compound  space group  case  method  remark  result  measured
Sn₃P₄  #215  +1.6% equibiaxial strain in (111), other strain components zero  DFT-HSE06  -  photon energy at which the absorption coefficient reaches 10 μm⁻¹ 2.196 eV; reflectance R at λ = 589 nm 35.02 %; 589 nm refractive index 3.861; optical extinction coefficient at a wavelength of 589 nm 0.372; 193 nm refractive index 1.529; optical extinction coefficient at a wavelength of 193 nm 2.602  -
MgHgZn3Te5  Imm2  -  WC  -  CBM effective mass 0.08 m_0  -
Cr₂VNb₂N₅  #2  chemically ordered, P1̄  DFT-r2SCAN  -  calculated band gap Eg 0.0 eV  -
H2MnO2  C2/m  -2% biaxial strain in the (001) plane  vdW-DF-C09  -  volume per atom 8 Å³/atom  unstrained H2MnO2 (P-3m1): volume = 8.20 Å³/atom (300 K, diffraction)
PtSeBr  #12  -  r²SCAN+rVV10  -  ΔHf -0.4 eV/atom  -
Ga₂AlAs₃  #36  -  OFR2  -  calculated band gap Eg 1.0 eV  -
KTlInF₇  #74  Imm2 ordering, 0% unlike pairs  vdW-DF-cx  doubtful: it includes the strain energy of another functional's geometry  ΔE vs. Amm2 order -1.736 meV atom⁻¹  -
In₄PAsSb₂  #39  external pressure of 0.5 GPa  DFT-r2SCAN  -  unit-cell parameter a 8.874 Å; lattice constant b 8.852 Å; c 12.47 Å; ρ_calc 5.484 g/cm^3; average nearest-neighbor distance 2.648 Å; minimum first-shell distance around As 2.634 Å  -
Ti₂InN  #160  -  vdW-DF2  doubtful: it includes the strain energy of another functional's geometry  ΔHf -1.0 eV/atom  -
Fe₄Co₆NiPd₅  #2  -  BEEF-vdW  doubtful: it includes the strain energy of another functional's geometry  ΔHf 0.1 eV/atom  -
arsenic monoselenide  #14  uniaxial strain ∥ [010]: +2%, transverse dimensions constant  SCAN0  -  calculated direct band gap 3.059 eV  -
Ni₄Re  #87  -  DFT-PBEsol  -  volume per atom 11 Å³/atom  -
GdCdAsO  P4/nmm  -2.4% biaxial strain in the (001) plane, other dimensions held  DFT-PBEsol  -  average nearest-neighbor distance 2.500 Å; minimum first-shell distance around Gd 2.275 Å; largest Gd–ligand distance in the first coordination shell 2.275 Å  -
TiTcNiAl  #216  -  sX-LDA  -  calculated band gap Eg 0.0 eV  -
BaScRhO₆  #149  -  MACE-MPA-0 (machine-learned potential)  -  bulk modulus B 66 GPa  -
WNb₂MoAs₄  #25  -  DFT-PBEsol  -  ΔHf -0.4 eV/atom  -